In experiments on YHg (Pm-3m), the volume is 24.96 Å³/atom (diffraction). At the PBE level, YHg [Pm-3m] shows a volume of 26 Å³/atom.

In experiments on unstrained CaNb2O6 (Pbcn), the volume is 12.41 Å³/atom (diffraction). At the PET-OMAD-S (machine-learned potential) level, CaNb2O6 [P4_2/mnm] (-1.2% (001) biaxial strain) shows a volume of 12 Å³/atom.

According to PBE, Sc2V2GeSi [P4mm] (uniaxial strain ∥ [100]: -2%) has a volume of 17 Å³/atom.

At the PBE level, Pt2CuAl6 [I4/mmm] (-0.75% (001) biaxial strain) shows a volume of 17 Å³/atom.

When unstrained BP (F-43m) is measured, the volume is 11.68 Å³/atom (diffraction). At the SCAN level, wurtzite BP [P6_3mc] (+1% (0001) biaxial strain) shows a volume of 12 Å³/atom.

According to SevenNet-0 (machine-learned potential), WSiC2 [P-4m2] has a volume of 12 Å³/atom.

According to PET-OMat-S (machine-learned potential), Ti2C [Fd-3m] (+0.5% biaxial strain in the (001) plane) has a volume of 13 Å³/atom.

According to rigid-ion Morse (force field), ordered Mg0.5Zn0.5O [R-3m] (+1.2% (0001) biaxial strain) has a volume of 9 Å³/atom.

According to rigid-ion Morse (force field), ordered Zr0.25Ti0.75O2 [P2/m] has a volume of 11 Å³/atom.

Experiment gives CdS (F-43m) a volume of 24.81 Å³/atom (diffraction). At the Stillinger-Weber (force field) level, CdS [P63mc] shows a volume of 25 Å³/atom.

According to PET-OMAD-S (machine-learned potential), Te4Se5 [P1] (ordered P1 structure with 67% unlike-atom pairs) has a volume of 28 Å³/atom.

In the lab, NiFe (P4/mmm) shows a volume of 11.49 Å³/atom (diffraction). At the r²SCAN level, L10 NiFe [P4/mmm] shows a volume of 11 Å³/atom.